{"formula": "hexagonal CdTe", "case": "(10-10)-oriented surface, 7.9 Å film", "xc": "HSE06@PBE", "calculated direct gap Eg,dir [eV]": 2.097, "experiment": "CdTe (P63mc): band gap = 1.47 eV (film, UV-Vis absorption)"}
{"formula": "rock-salt AgCl", "sg": "Fm-3m", "case": "(110) surface, 15.4 Å film", "xc": "PBEsol", "calculated direct gap Eg,dir [eV]": 0.845, "experiment": "bulk AgCl (Fm-3m): smallest direct gap = 5.15 eV (single crystal, direct transition at zone centre)"}
{"formula": "AlGa2P2Sb", "sg": "No. 156", "case": "(11-20)-oriented surface, 4.1 Å film", "xc": "PBEsol", "calculated direct gap Eg,dir [eV]": 1.708}
{"formula": "Ge", "case": "(111)-oriented surface, 16.4 Å film, hydrogen-capped", "xc": "PBEsol", "calculated direct gap Eg,dir [eV]": 0.271}
{"formula": "Al2TeSe", "sg": "R3m", "case": "sheet, 3 layers", "xc": "HSE06@PBE", "calculated direct gap Eg,dir [eV]": 2.310}
{"formula": "Mg3ZnO4", "sg": "R-3m", "case": "(11-20) surface, 4.5 Å film", "xc": "HSE06+D3(BJ)-ATM", "calculated direct gap Eg,dir [eV]": 2.020}
{"formula": "ZrS2", "sg": "P21/c", "case": "(010) surface, 6.3 Å film", "xc": "vdW-DF-cx", "calculated direct gap Eg,dir [eV]": 1.053}
{"formula": "ordered Sn0.2Ge0.8S0.2Te0.8", "sg": "No. 160", "case": "(11-20)-oriented surface, 8.4 Å film", "xc": "PBE", "calculated direct gap Eg,dir [eV]": 0.921}